Sn4TiS5Se5 (space group #8) by LDA → atomic volume 23 Å^3/atom
ordered Ba0.5Sr0.5ZrO3 (space group #121) by PBEsol → atomic volume 14 Å^3/atom
Au2BaF12 (space group #115) by vdW-DF-cx → atomic volume 16 Å^3/atom
CuCo2Hf3 (space group #123) by PBEsol → atomic volume 15 Å^3/atom
ZnAg2GeSe3Te (space group #38) by PBEsol → atomic volume 26 Å^3/atom
MgBaSi (space group #62) by MACE-MPA-0 (machine-learned potential) → atomic volume 28 Å^3/atom [expt.: MgBaSi (P4/nmm): volume 27.88 Å³/atom (diffraction)]
Ag2Ca4CN (space group #38) by r2SCAN → atomic volume 21 Å^3/atom
BaAl2Ti2O8 (space group P-3) by HSE06 → atomic volume 16 Å^3/atom
LaAcS4 (space group #8) by PBEsol → atomic volume 26 Å^3/atom
Zn2MgRb2Se4 (space group #12) by PET-OMat-S (machine-learned potential) → atomic volume 27 Å^3/atom
TaFeGe (space group P-62m) by r2SCAN → atomic volume 14 Å^3/atom
Ca2HFCl2 (space group #115) by optB88-vdW → atomic volume 17 Å^3/atom
AuZnAg2Rh2Y6Mg6 (space group #174) by r2SCAN → atomic volume 22 Å^3/atom
Ru5Mo2W (space group #42) by r2SCAN → atomic volume 14 Å^3/atom
ordered In4.5Ga0.5Sn (space group #47) by PET-OMAD-S (machine-learned potential) (remark: doubtful: it relaxed to a cell whose proportions differ from the given one's by over 8%) → atomic volume 25 Å^3/atom
K4Cu2SbBi (space group #38) by PBEsol → atomic volume 32 Å^3/atom